Simulation summary

PET-OMat-S (machine-learned potential) predicts that La2Cr2CSi2 (I4/mmm) (pressurized to 6 GPa) has an average volume per atom of 17.1 Å³ per atom.
In the lab, unstrained Ta (Im-3m) shows a volume of 18.06 Å³/atom (diffraction). EAM (force field) gives bcc Ta (biaxially strained by +1% in the (111) plane) an average volume per atom of 18.2 Å³ per atom.
When unstrained Ag2CO3 (P21/m) is measured, the volume is 12.57 Å³/atom (diffraction). GGA-PBEsol gives monoclinic Ag2CO3 (-1% strain applied along the [001] axis) (remark: doubtful: it relaxed to a cell whose proportions differ from the given one's by over 8%) an average volume per atom of 12.3 Å³ per atom.
GGA-PBEsol predicts that Cd3Y3RhCuZn (P-62c) has an average volume per atom of 20.4 Å³ per atom.
MACE-MPA-0 (machine-learned potential) gives Co7In (Fm-3m) (pressurized to 5 GPa) an average volume per atom of 11.9 Å³ per atom.
GFN1-xTB (tight binding) gives Al5P2As3 (I-4m2) (at 1 GPa) an average volume per atom of 21.2 Å³ per atom.
HISS gives Hf2V2C3N (R-3m) an average volume per atom of 10.3 Å³ per atom.
vdW-DF-C09 gives Sc2RuPt (Fm-3m) an average volume per atom of 16.4 Å³ per atom.